Computed values

rVV10 gives alpha-oxygen (O) (at p = 3 GPa) a max. atomic spin moment ms of 0.644 μB.
WC predicts that Zr2FeLiO6 in R3 has a max. atomic spin moment ms of 3.788 μB.
GGA-PBEsol predicts that CeRbS2 in R-3m has a max. atomic spin moment ms of 0.901 μB.
r²SCAN predicts that thallium cobalt trichloride in P6_3/mmc ((10-10) biaxial strain, ε = -0.8%) has a max. atomic spin moment ms of 2.610 μB.
SCAN+rVV10 predicts that GaNiF6 in R-3 (remark: doubtful: a missing or small moment may come from starting with too little spin, or none) has a max. atomic spin moment ms of 1.051 μB.
HSE gives AlRuBa2O6 in Fm-3m ([110]–[001] shear strain: +1.5%) (remark: not the ground state) a max. atomic spin moment ms of 1.771 μB, an E_strained − E_unstrained of 1.169 meV atom⁻¹ and a stress in shear of 2.052 GPa.
r²SCAN gives FeInB2O6 in R-3 (+2% uniaxial deformation along [11-20]) (remark: not the ground state) a max. atomic spin moment ms of 4.130 μB, an E_strained − E_unstrained of 3.216 meV atom⁻¹ and a σ (uniaxial, tension positive) of 5.304 GPa.
AM05+U gives cuprous chromite in Cmcm (at p = 1.5 GPa) a max. atomic spin moment ms of 2.939 μB. When CuCrO2 (R-3m) at ambient pressure is measured, the ordered moment is 2.8 μB (single crystal, for Cr, 5 K, neutron diffraction).